First-principles data

## copper(II) sulphide (CuS) (P4_2/mmc), +0.5% uniaxial strain along [110]
DFT (PBE) results
lattice constant a: 3.502 Å
lattice constant c: 5.997 Å
density: 4.318 g/cm³
mean distance to the nearest neighbour: 2.305 Å
shortest distance from Cu to its first shell of neighbours: 2.305 Å
longest distance from Cu to its first shell of neighbours: 2.305 Å
experimental value: unstrained CuS (P63/mmc): density = 4.6 g/cm³ (288 to 298 K)

## PbAl2SiO6 (P-3m1)
PBE+D3(BJ) results
lattice constant a: 3.006 Å
lattice constant c: 14.77 Å
density: 5.536 g/cm³
mean distance to the nearest neighbour: 1.872 Å

## BST 50/50 (BaSrTi2O6) (Pm), +1.6% biaxial strain in the (100) plane
DFT (PBEsol) results
lattice constant a: 3.899 Å
lattice constant b: 3.997 Å
lattice constant c: 8.027 Å
density: 5.531 g/cm³
mean distance to the nearest neighbour: 2.079 Å
strain normal to the (100) plane: -1.477 %

## Sn5OSe4 (I4/mmm)
DFT (PBEsol) results
lattice constant a: 4.126 Å
lattice constant c: 28.70 Å
density: 6.289 g/cm³
mean distance to the nearest neighbour: 2.712 Å

## MoW2NbSe8 (P3m1), -2.4% biaxial strain in the (0001) plane
PBE+D3(BJ) results
lattice constant a: 3.235 Å
lattice constant c: 25.64 Å
density: 8.493 g/cm³
mean distance to the nearest neighbour: 2.534 Å
shortest distance from Mo to its first shell of neighbours: 2.519 Å
longest distance from Mo to its first shell of neighbours: 2.519 Å

## Sn3Ge3N8 (Pm)
DFT (PBEsol) results
lattice constant a: 8.268 Å
lattice constant b: 3.241 Å
lattice constant c: 8.449 Å
density: 5.730 g/cm³
mean distance to the nearest neighbour: 1.895 Å
β of the conventional cell: 118.6 °

## monoclinic sodium nickel dioxide
DFT (PBE) results
lattice constant a: 5.463 Å
lattice constant b: 2.865 Å
lattice constant c: 5.615 Å
density: 4.608 g/cm³
mean distance to the nearest neighbour: 2.024 Å
β of the conventional cell: 111.2 °
experimental value: a = 5.319, b = 2.845, c = 5.583 Å (Rietveld refinement of powder X-ray and neutron diffraction, on the paper's own axes), density = 4.72 g/cm³ (monoclinic low-temperature form)

## Sn3Sr2BaO9 (P4/mmm), -0.8% biaxial strain in the (001) plane
DFT (PBEsol) results
lattice constant a: 4.052 Å
lattice constant c: 12.30 Å
density: 6.681 g/cm³
mean distance to the nearest neighbour: 2.197 Å
shortest distance from Sr to its first shell of neighbours: 2.855 Å
longest distance from Sr to its first shell of neighbours: 2.866 Å

## Sb4CoNi3O12 (P-1)
PBE+U results
lattice constant a: 5.443 Å
lattice constant b: 5.629 Å
lattice constant c: 7.784 Å

## YTiGe (P4/nmm), -1.2% biaxial strain in the (001) plane
DFT (PBEsol) results
lattice constant a: 3.963 Å
lattice constant c: 7.645 Å
density: 5.791 g/cm³
mean distance to the nearest neighbour: 2.782 Å
shortest distance from Ge to its first shell of neighbours: 2.721 Å
longest distance from Ge to its first shell of neighbours: 3.150 Å
experimental value: unstrained YTiGe (P4/nmm): a = 4.034, c = 7.6 Å (powder X-ray diffraction)

## Ag6InSn (P4/mmm), +1.5% biaxial strain in the (001) plane
DFT (PBE) results
lattice constant a: 4.355 Å
lattice constant c: 8.146 Å
density: 9.468 g/cm³
mean distance to the nearest neighbour: 2.976 Å
shortest distance from In to its first shell of neighbours: 2.972 Å
longest distance from In to its first shell of neighbours: 3.079 Å

## 4H-ZnS (P63mc), +3% biaxial strain in the (0001) plane
r2SCAN meta-GGA results
lattice constant a: 3.922 Å
lattice constant c: 12.24 Å
density: 3.969 g/cm³
mean distance to the nearest neighbour: 2.344 Å
shortest distance from Zn to its first shell of neighbours: 2.342 Å
longest distance from Zn to its first shell of neighbours: 2.376 Å
experimental value: unstrained ZnS (4H, P63mc): a = 3.82, c = 12.48 Å; unstrained ZnS (phase not stated): density = 4.08 g/cm³ (CVD material)